Computed values

We ran PBEsol on the (110) surface of PdIn in Pm-3m (6.9 Å film) and found that its surface energy is 0.97 J/m2. When a (001) film of In (about 13 Å thick) is calculated with LDA (remark: doubtful), the density of states within about 0.2 eV of the Fermi level is 0.647 states/eV per atom. We ran PBEsol on a N atom occupying an O lattice site (site 5 of 6) in ordered Sn0.5Si0.5O2 in P2, monoclinic (with 4.17% nitrogen) and found that its mean distance from the doped site to its nearest neighbour is 1.769 Å and its change in volume per atom is -1.514 %. We ran vdW-DF-cx on the (110) surface of CoCuAl2 in P4/mmm (6.1 Å film) (remark: doubtful: it includes the strain energy of another functional's geometry) and found that its surface energy is 1.92 J/m2. When a (110)-oriented surface of Ru2HgSi in P4/mmm, tetragonal (film 6.2 angstroms in thickness) is calculated with PBE, the work function is 4.33 eV. We ran HSE06@PBE on a (10-10) film of ZnO (about 11 Å thick) and found that its theoretical smallest direct gap is 2.506 eV. When the neutral Mo vacancy (site 1 of 3) in ordered MoSe0.5Te1.5 in P-6m2, hexagonal (supercell size: 36 atoms, reference: pure elements) is calculated with rev-vdW-DF2, the formation energy is 3.23 eV. When the (010) surface of Cd3ZnO4 in C2/m (4.9 Å film) is calculated with PBE+D3, the ionization energy is 4.93 eV. When Cs6ZnSe4 in P63mc, hexagonal is calculated with PBE, the density is 4.192 g/cm³, the mean distance to the nearest neighbour is 3.147 Å, the lattice constant a is 11.06 Å, the lattice constant c is 8.820 Å and the mean distance from Cs to its 9 nearest neighbours is 3.890 Å. When a (0001)-oriented surface of 4H-Ag (film 7.0 angstroms in thickness) is calculated with PBEsol, the surface energy is 1.05 J/m2. In the lab, Ag (Fm-3m) shows a mean surface energy of 1.14 J/m² (crystal-vapor). When neutral antisite Cr on the Si sublattice in C40 CrSi2 in P6222, hexagonal (supercell of 27 atoms) is calculated with PBEsol, the net spin moment of the cell is 2.031 μB and the largest spin moment on one atom is 1.859 μB. We ran PET-OMat-S (machine-learned potential) on the neutral Ge vacancy (site 1 of 4) in ordered Sn0.125Ge0.4375Si0.4375 in C2, monoclinic (supercell size: 32 atoms, reference: pure elements) and found that its formation energy is 2.66 eV. When the (010) surface of YInB2N4 in Cm (5.8 Å film) is calculated with PBE, the electron affinity is 3.53 eV. When a (10-10)-oriented surface of hcp Zn in P63/mmc, hexagonal (film 11.3 angstroms in thickness) is calculated with MACE-MPA-0 (machine-learned potential), the surface energy is 0.60 J/m2. In the lab, Zn (P63/mmc) shows a mean surface energy of 0.83 J/m² (solid-vapor, at the melting point). When Al substituting for Si (site 4 of 4) in GeSnSi4N8 in P1 (1 in 8) is calculated with PBEsol, the lattice constant a is 5.790 Å, the lattice constant b is 5.842 Å, the lattice constant c is 5.839 Å, the mean distance from the doped site to its 4 nearest neighbours is 1.926 Å and the change in volume per atom is 1.303 %. We ran PET-OMAD-S (machine-learned potential) on a two-dimensional structure of ordered BiSbTe2.5Se0.5 and found that its formation energy is -0.17 eV/atom. When a (001)-oriented surface of CrGeTe2 in Pnnm, orthorhombic (film 4.0 angstroms in thickness) is calculated with PBEsol, the mean distance to the nearest neighbour is 2.711 Å, the distance between the film's outermost nuclei is 2.062 Å and the shortest distance between two atoms is 2.703 Å. We ran SevenNet-0 (machine-learned potential) on Ta2C in R-3m, rhombohedral and found that its volume is 14.1 Å³/atom. In the lab, Ta2C (P-3m1) shows a volume of 13.77 Å³/atom (293 K, diffraction). When a two-dimensional structure of Hf2ZrSe6 is calculated with PBE, the electron affinity is 5.00 eV. When a Pb atom occupying a Ga lattice site in a sheet of ordered Al0.5Ga0.5Cl3 (1/4 substitution) is calculated with PBE+D3, the net spin moment of the cell is 1 μB and the largest spin moment on one atom is 0.215 μB. We ran PBEsol on ordered Ba0.5Sr0.5Hf0.75Zr0.25O3 in P4mm, tetragonal and found that its formation energy is -3.44 eV/atom. When ordered In0.5Ga0.5S0.5Se0.5 in R3m, rhombohedral is calculated with SevenNet-0+D3(BJ) (machine-learned potential) (remark: without LO-TO splitting), the highest zone-center phonon frequency is 291 cm-1. When HfZr3 in P63/mmc is calculated with PET-MAD-S 1.6 (machine-learned potential), the volume is 23.4 Å³/atom. When a (11-20)-oriented surface of TiBi2AlO6 in R-3, rhombohedral (film 11.1 angstroms in thickness) is calculated with r2SCAN, the ionization energy is 4.75 eV. We ran r2SCAN on a Ge atom occupying a B lattice site in NaMgBO3 in C2/c, monoclinic (with 25% germanium) and found that its lattice constant a is 5.054 Å, its lattice constant b is 8.924 Å, its lattice constant c is 5.714 Å, its mean distance from the doped site to its 3 nearest neighbours is 1.750 Å and its change in volume per atom is 8.655 %. When the neutral Te vacancy (site 1 of 6) in BiSb3Te6 in Cm, monoclinic (supercell size: 30 atoms, reference: pure elements) is calculated with PBE+D3(BJ), the formation energy is 1.58 eV. When a two-dimensional structure of WMo2S6 in Cm, monoclinic (2-layer-thick film) is calculated with HSE06@PBE, the theoretical band gap is 1.82 eV. When NiAgAl2 in R-3m, rhombohedral is calculated with WC (remark: without LO-TO splitting), the highest zone-center phonon frequency is 328 cm-1. When the (010) surface of Ga3AlSb4 in Cm (4.3 Å film) is calculated with PBEsol, the mean distance to the nearest neighbour is 2.611 Å, the distance between the film's outermost nuclei is 2.826 Å and the shortest distance between two atoms is 2.603 Å. When a N atom occupying an O lattice site in delafossite CuInO2 in R-3m, rhombohedral (1/14 substitution) is calculated with PBE (remark: doubtful: it includes the strain energy of another functional's geometry), the substitution energy is 3.61 eV. We ran HSEsol on a thin film exposing the (100) face of TiNbO4 (thickness ≈ 13 Å, indexed as {110} in the underlying tetragonal cell, S substituted for the outermost O) and found that its theoretical band gap is 0.00 eV. When a (100)-oriented surface of LaAgCoGe2 in I-4m2, tetragonal (film 6.3 angstroms in thickness) is calculated with PBEsol, the density of states within about 0.2 eV of the Fermi level is 0.781 states/eV per atom, the spin polarisation near the Fermi level is -2.75 % and the largest spin moment on one atom is 0.307 μB.